First-principles data

Calculations on V₂Al₅Fe [Cmmm] with MACE-MPA-0 (machine-learned potential) yield a shear modulus (Hill average) of 54.91 GPa, a Young's modulus (Hill average) of 142.5 GPa, a Poisson's ratio (Hill average) of 0.298, a longitudinal speed of sound in a polycrystal of 6.660 km/s, a transverse speed of sound in a polycrystal of 3.574 km/s and an elastic Debye temperature of 491.5 K.

Calculations on CsAuSe2 [P4/mbm] (at 1 GPa) with evGW0@r²SCAN yield a calculated band gap of 2.28 eV.

With TPSS, we obtain for MnGa₂Se₄ [I4̄] (uniaxial strain ε = +1% along [001]) a largest spin moment on one atom of 4.293 μB, an energy relative to the unstrained cell of 0.227 meV/atom and a uniaxial stress, positive in tension of 0.296 GPa. In the lab, unstrained MnGa2Se4 (I-4) shows an ordered moment of 4.8 μB (for Mn, neutron powder diffraction at 4.2 and 3 K).

With evGW@r²SCAN, we obtain for HNiOCl [Cm] (spins parallel) a calculated band gap of 6.06 eV.

Calculations on Na2FeC5N6H4O3 [Pnnm] with DFT-r2SCAN (remark: doubtful) yield a hole mass (harmonic mean over directions) of 5.735 m_e.

Calculations on K2CdSnI6 [R3] (+2% biaxial strain in the (0001) plane) with DFT-PBEsol yield a mean electron mass of 0.38 electron masses.

With HISS, we obtain for Co3Zn2B2 [Cmmm] (spins alternating (100) planes) (remark: doubtful: the cell isn't fully relaxed) a density of states within about 0.4 eV of the Fermi level of 0.186 states/eV per atom, a largest spin moment on one atom of 1.813 μB and an energy relative to the ferromagnetic start of 37.46 meV per Co atom.

Calculations on PtCo₃Ni [R3m] with DFT-r2SCAN yield a density of states within about 0.2 eV of the Fermi level of 0.949 states/eV per atom, a spin polarisation near the Fermi level of -71.21 % and a largest spin moment on one atom of 1.958 μB.

With DFT-PBEsol, we obtain for Dy₂S₂Te [I4/mmm] a volume of 25.4 Å³ per atom.

Calculations on MgZrIrCo [P4̄3m] with MS2 yield a density of states within about 0.4 eV of the Fermi level of 0.469 states/eV per atom, a spin polarisation near the Fermi level of -20.54 % and a largest spin moment on one atom of 1.294 μB.

Calculations on RbCrSnSe₄ [P1] (P1 ordered phase, 67% dissimilar pairs) with DFT-r2SCAN yield a density of 4.573 g/cm³, a mean distance to the nearest neighbour of 2.707 Å, a lattice constant a of 7.582 Å, a lattice constant b of 9.341 Å and a lattice constant c of 10.09 Å.

Calculations on NbTiMoTe6 [P3m1] with rVV10 yield a density of states within about 0.2 eV of the Fermi level of 0.535 states/eV per atom.

With optPBE-vdW, we obtain for Mo2TiS2Se4 [P-3m1] (on the lattice of Hf2TiS2Se4) a density of states within about 0.2 eV of the Fermi level of 0.619 states/eV per atom.

Calculations on WCo12 [Im-3] with optB88-vdW (remark: doubtful: it includes the strain energy of another functional's geometry) yield an energy of formation of 0.22 eV per atom.

Calculations on W4SeTe7 [Pm] (+0.8% uniaxial strain along [100]) with rev-vdW-DF2 yield a mean electron mass of 0.50 electron masses.

With DFT-PBEsol, we obtain for Pd8Al [I4/mmm] (at 6 GPa) a density of states within about 0.2 eV of the Fermi level of 1.034 states/eV per atom.